Within GGA-PBEsol, In6Ga6P9SbAs2 in Pm (remark: doubtful: the gap is so narrow that the bands may be inverted) is found to have a CBM effective mass of 0.05 mₑ.
A Pd-for-Ru substitution (Pd_{Ru}) in RuNiSi4 in P4/mmm (1 out of 4) was studied in GGA-PBE, where its N(E) within ~0.4 eV of EF equals 0.283 states/eV per atom.
A free-standing 2D crystal of indium monosulfide in C2/m (3 ML) was studied in PBE+D3(BJ), where its E_vac − E_VBM equals 5.80 eV.
A S-for-As substitution (S_{As}) in CuPt-ordered GaP0.5As0.5 (1 out of 7) was studied in GGA-PBEsol (remark: doubtful), where its substitutional energy equals 0.28 eV.
a β-silicon nitride(0001) slab in P63/m (7.3 Å slab) was studied in PBE+D3(BJ) (remark: doubtful: it includes the strain energy of another functional's geometry), where its surface energy σ equals 3.05 J m-2. When Si3N4 (phase not stated) is measured, the mean surface energy is 1.8 J/m² (clean powder surface).
Nb6AsP5 in Imm2 was studied in GGA-PBEsol, where its ΔHf equals -1.04 eV atom⁻¹.
a HfZrTiN3(010) slab in Imm2 (6.7 Å slab) was studied in PET-MAD-S 1.6 (machine-learned potential), where its surface energy σ equals 1.42 J m-2.
Within PBEsol+D3(BJ), Sb substituting for Cd in CdZnSSe in P3m1 (11.1% Sb) is found to have a theoretical largest Eg near the Fermi energy of 0.747 eV and a theoretical energy gap between occupied and unoccupied states of 0.000 eV. Experimentally, Cd0.5Zn0.5S0.5Se0.5 (wurtzite, P63mc) has a band gap of 2.43 eV (film, 300 K, optical transmission).
A neutral Ge vacancy (V_{Ge}) (site 1 of 2) in ordered Si0.5Ge2.5N4 in I-4 (supercell of 28 atoms) was studied in GGA-PBEsol, where its average nearest-neighbor outward relaxation at the defect site equals 0.015 Å and its largest host-atom relaxation distance equals 0.136 Å.
SbBN2 in R3m was studied in GGA-PBEsol, where its ΔHf equals 0.24 eV atom⁻¹.
A Sr-for-La substitution (Sr_{La}) (4-fold site) in La3Si2 in P4/mbm (1 out of 18) was studied in GGA-PBE, where its N(E) within ~0.4 eV of EF equals 0.979 states/eV per atom.
Within GGA-PBE, a neutral interstitial F atom (F_{i}) in α-tin in Fd-3m (supercell of 32 atoms) is found to have a N(E) within ~0.4 eV of EF of 0.138 states/eV per atom.
A Cr-for-Fe substitution (Cr_{Fe}) in iron palladium in R-3m (1 out of 16) was studied in GGA-PBE, where its lattice parameter along the a axis equals 2.726 Å, its lattice parameter c equals 13.04 Å, its mean dopant-site bond length (CN = 12) equals 2.740 Å and its ΔV/V (per-atom volumes) equals 0.730 %.
Within GGA-PBEsol, Mg6TeSe5 in P31m is found to have a speed of sound (longitudinal, polycrystalline) of 4.348 km s⁻¹, a S-wave velocity of the polycrystalline material of 2.019 km s⁻¹ and a θD from the mean sound velocity of 225.1 K.
Within HSE06@PBE, an ordered In0.5Al0.5N(100) slab in Pmn21 (6.6 Å slab) is found to have an E_vac − E_VBM of 6.38 eV.
Within optB86b-vdW, In4Te3S3 in P1 (remark: doubtful: it includes the strain energy of another functional's geometry) is found to have a ΔHf of -0.42 eV atom⁻¹.
a NaCuSe(100) slab in P4/nmm (6.0 Å slab) was studied in GGA-PBEsol, where its surface energy σ equals 0.43 J m-2.
a dhcp silver(0001) slab (11.7 Å slab) was studied in PW91, where its surface energy σ equals 0.91 J m-2. As measured, Ag (Fm-3m) has a mean surface energy of 1.14 J/m² (crystal-vapour).
A Ge-for-N substitution (Ge_{N}) (next to 2 Sc and 4 Y) in YSc3InN5 in I4mm (1 out of 25) was studied in GGA-PBEsol, where its lattice parameter along the a axis equals 3.292 Å, its lattice parameter c equals 23.07 Å, its mean dopant-site bond length (CN = 6) equals 2.523 Å and its ΔV/V (per-atom volumes) equals 2.918 %.
Within LDA, LaYTa2O8 in P2 (remark: doubtful: it includes the strain energy of another functional's geometry) is found to have a ΔHf of -3.64 eV atom⁻¹.
Within GGA-PBEsol, the (010) surface of HfZrO4 in Pmmn (3.6 Å film) is found to have a ⟨dNN⟩ of 1.979 Å, a height difference between the highest and lowest nuclei in the film of 1.901 Å and a minimum nearest-neighbour distance of 1.969 Å.
Within r²SCAN, a free-standing 2D crystal of ordered Sn0.5Ge0.5Sb2Te4 in Cm (1-layer slab) is found to have a theoretical band gap of 0.39 eV.
A Zr-for-Nb substitution (Zr_{Nb}) in NbVN2 in P-6m2 (with 25% zirconium) was studied in GGA-PBEsol (remark: doubtful), where its N(E) within ~0.4 eV of EF equals 0.297 states/eV per atom.
A neutral interstitial Li atom (Li_{i}) in rutile titanium dioxide in P42/mnm (supercell of 24 atoms) was studied in PBE0 (remark: doubtful: the k-mesh, or the interpolation on it, may be too coarse), where its theoretical largest Eg near the Fermi energy equals 3.461 eV, its net spin magnetization integrated over the cell equals 0.250 Bohr magnetons and its maximum local spin moment equals 0.037 Bohr magnetons. In the lab, undoped TiO2 (rutile, P42/mnm) shows a band gap of 3.03 eV (bulk).
LaCo3Ni2 in Cmmm was studied in r²SCAN (remark: doubtful: it includes the strain energy of another functional's geometry), where its ΔHf equals -0.06 eV atom⁻¹.
a WC-type niobium nitride(11-20) slab in P-6m2 (8.8 Å slab) was studied in r2SCAN+rVV10, where its N(E) within ~0.2 eV of EF equals 0.516 states/eV per atom.
Within GGA-PBE, a CoFe(10-10) slab in R-3m (5.7 Å slab) is found to have a net magnetic moment μ of 2.21 Bohr magnetons per atom.
AlGaBP3 in Pm was studied in RPBE (remark: doubtful: it includes the strain energy of another functional's geometry), where its mixing energy relative to Ga2BP3 and Al2BP3 in the Pm structure equals 1.556 meV atom⁻¹.
Within r²SCAN, a neutral Se vacancy (V_{Se}) (next to 2 Ta and 1 Zr) in a sheet of HfZrTaSe6 (supercell of 27 atoms) is found to have an E_vac − EF of 4.93 eV.
Within GGA-PBE, a KTiSe2(11-20) slab in R3m (5.6 Å slab) is found to have a N(E) within ~0.2 eV of EF of 0.352 states/eV per atom, a degree of spin polarisation around EF of -10.44 % and a maximum local spin moment of 0.484 Bohr magnetons.
ordered PbS0.25Se0.5Te0.25 in Cm was studied in rev-vdW-DF2, where its cell volume per atom equals 29.6 Å³/atom.
tetragonal lead tungstate was studied in GGA-PBEsol, where its lattice parameter along the a axis equals 5.464 Å, its lattice parameter c equals 11.91 Å, its density equals 8.499 g/cm^3, its ⟨dNN⟩ equals 1.932 Å and its minimum nearest-neighbour distance equals 1.800 Å. In experiments on PbWO4 (I41/a), a = 5.44, c = 12.01 Å (tetragonal) and the density is 8.2 g/cm³ (single crystal).